Simulation summary

crystal & symmetry & system & lab value & method & remark & result \\
\hline
rhombohedral Ca2Ni7 & R-3m & - & - & r²SCAN & the magnetic order is undecided & net magnetic moment 0.3 μB/atom \\
cubic Ti2WPt & Fm-3m & - & - & r²SCAN & - & net magnetic moment 0.0 μB/atom \\
monoclinic HfMoO4 & P21/c & - & - & r2SCAN+U & - & density 8.77 g/cm³; energy above competing phases 53 meV/atom \\
LiTlBr4 & I-4 & - & - & r2SCAN+rVV10 & - & bulk modulus 12 GPa \\
SrHfAs2 & R-3m & - & - & HSE & - & theoretical band gap 0.0 eV \\
tetragonal Na14LaTcSi4O20 & I-4 & start: HSE06 & - & derived from G₀W₀@HSE06 & - & widening of HSE06's gap by G0W0 2.25 eV \\
hexagonal K2HgSn & P63/mmc & - & - & r2SCAN+rVV10 & - & net magnetic moment 0.0 μB/atom \\
rhombohedral La3PtBi2Sb & R3m & - & - & r2SCAN+D4 & - & theoretical band gap 0.0 eV \\
orthorhombic CuCrO4 & Cmcm & - & - & r²SCAN & - & volume 12 Å³/atom \\
rhombohedral ordered GeSe0.5S0.5 & R3m & - & GeSe0.5S0.5 (alloy, Pnma): smallest direct gap = 1.38 eV (polarised absorption and photoreflectance), band gap = 1.38 eV (polarised absorption and photoreflectance) & HSE & - & theoretical least direct gap 0.68 eV; theoretical band gap with spin-orbit coupling 0.67 eV \\
Nb2VO5 & C2/c & - & - & r2SCAN+U & - & volume 12 Å³/atom \\
monoclinic ZrTi2N4 & C2/m & - & - & r²SCAN & - & density 4.92 g/cm³; energy above competing phases 50 meV/atom; cohesive energy 6.58 eV/atom \\
orthorhombic In2CrO5 & Pnma & - & - & r2SCAN+U & - & shear modulus 85 GPa; Young's modulus 223 GPa \\
trigonal CuMnTeS & P3m1 & - & - & r²SCAN & - & largest atomic moment 4.09 μB; magnetisation 0.00 T; size of the spin polarisation at Fermi level 0.00 %; lead of parallel spins over the best other order -62 meV per magnetic atom \\
orthorhombic Nb2HgZn2Al2Si2 & Amm2 & - & - & r²SCAN & - & net magnetic moment 0.0 μB/atom \\
triclinic GdLuY2RuBr5 & P1 & - & - & r2SCAN+U & - & shear modulus 15 GPa; Young's modulus 36 GPa \\